[PBEsol] GeSi2O6 (C2), B substituting for Si, 1 in 8: computed widest gap near the Fermi level = 4.129 eV, computed gap between filled and empty levels = 0.089 eV
[HSE06] stishovite (SiO2) (P42/mnm, #136), neutral Si vacancy (VSi), 24-atom host supercell: computed widest gap near the Fermi level = 6.228 eV, computed gap between filled and empty levels = 0.104 eV, net spin moment of the cell = 4 μB, largest spin moment on one atom = 0.549 μB; vs measured: undoped SiO2 (P42/mnm): optical gap = 8.75 eV (single crystal, 290 K, optical absorption threshold)
[HSE06] BP, Si incorporated on the B sublattice (SiB) in a sheet, site fraction 1/16 (remark: doubtful): computed widest gap near the Fermi level = 0.958 eV, net spin moment of the cell = 1 μB
[HSE06@PBE] MgZnO2 (R-3m, #166), neutral antisite Mg on the Zn sublattice (MgZn), 64-atom host supercell: computed widest gap near the Fermi level = 4.726 eV, computed gap between filled and empty levels = 4.726 eV; vs measured: Mg0.5Zn0.5O (alloy): band gap = 4.5 eV (film)